GaHCl2 (C2/c): calculated and measured properties

### Volume
| source | value | notes |
|---|---|---|
| experiment | 22.85 Å³/atom | 143 K, diffraction |
| r2SCAN+D4 | 22.28 Å³/atom | calculated |
| r2SCAN+rVV10 | 21.74 Å³/atom | calculated |